Calculated properties

| compound | symmetry | system | method | result | experiment |
|---|---|---|---|---|---|
| LaGeBi | Cmcm | (021) surface | r2SCAN+rVV10 | surface energy per unit area 0.81 J/m2 | - |
| YCu6O8Cl | Fm-3m | - | r2SCAN, with independent particles | k<sub>film</sub>(193 nm) 0.75; n (film, λ = 193 nm) 1.88 | - |
| AlGeTe3 | R-3 | - | r2SCAN+rVV10 | crystal density 5.43 g/cc; E<sub>hull</sub> (compound itself excluded from the hull) -6 meV per atom; cohesive energy (E<sub>coh</sub>) 3.36 eV per atom | - |
| Fe<sub>3</sub>Co<sub>7</sub> | C2/m | - | r2SCAN+DMFT at 600 K with a fixed double counting, paramagnetic, from the conductivity under 0.5 eV | ħω_p (DMFT, σ(ω) integrated from 0 to 0.5 eV) 5.58 eV | - |
| YMg<sub>2</sub>In<sub>3</sub> | Immm | - | r²SCAN | atomic volume 25.4 Å^3/atom | - |
| Ag<sub>3</sub>SnTe<sub>3</sub> | R-3 | - | HSE | calculated energy gap 0.69 eV | - |
| CrTiSbO<sub>6</sub> | P4<sub>2</sub>nm | - | r2SCAN+DMFT at 600 K with no U on the anions | optical absorption edge of the insulator at α = 5 μm⁻¹ from dynamical mean-field theory 2.4 eV; DMFT solar absorptance of an insulating film 200 nm thick 27 %; absorption coefficient at a wavelength of 633 nm from dynamical mean-field theory 1.3 per μm; reflectance at a wavelength of 633 nm from dynamical mean-field theory 19 %; energy gap of the paramagnetic state in the DFT+DMFT calculation of optical properties 1.4 eV | - |
| AgIn<sub>5</sub>Te<sub>8</sub> | P-42m | - | perturbation theory (r2SCAN) | high-frequency dielectric constant used as input to AMSET 9.4 | - |
| VFe | Fd-3m | - | r²SCAN | modulus of rigidity (G) 89 GPa; Young's modulus E 220 GPa | VFe (Pm-3m): shear modulus = 65.6 GPa (ultrasonic pulse-echo) |
| Sr<sub>2</sub>Au<sub>3</sub>As (102) surface | Fmmm | - | r²SCAN | work function φ 3.37 eV | - |
| Th3P4-type La<sub>3</sub>S<sub>4</sub> | - | - | linear response in r2SCAN | electron-phonon coupling constant λ 1.61 | - |
| Ti5Sn3O | P63/mcm | wavelength: 633, thickness: 10 | GGA-PBEsol | smallest eigenvalue of the plasma frequency tensor 1.71 eV; E<sub>p</sub>,mid/E<sub>p</sub>,max of the three principal plasma energies 0.50; reflectance R at λ = 633 nm 53 %; negative of the ratio of the real to the imaginary part of the permittivity at 633 nm 0.00; CIELAB L* 76; CIELAB a* 0.00 | - |
| Hf<sub>5</sub>N<sub>4</sub> | R-3m | - | derived from Eliashberg theory (on r2SCAN's linear response, with PBEsol's spin-orbit correction) | J<sub>d</sub> (clean limit) 71 MA/cm² | - |
| sulvanite Cu3NbTe4 | P-43m | - | DD-RSH-CAM with spin-orbit coupling | calculated energy gap 1.51 eV | - |
| MgCd<sub>4</sub>Se<sub>5</sub> | I-4 | - | r2SCAN+rVV10 | maximum directional lattice thermal conductivity at 300 K from the Boltzmann transport equation with r2SCAN 4.50 W m-1 K-1; relative increase in κ<sub>ph</sub> at T = 300 K with all elements monoisotopic (r²SCAN including dispersion forces) 1.13 % | - |
| Cs<sub>2</sub>Ba(TeO<sub>3</sub>)<sub>2</sub> | R-3m | - | HSE | calculated energy gap 4.73 eV | - |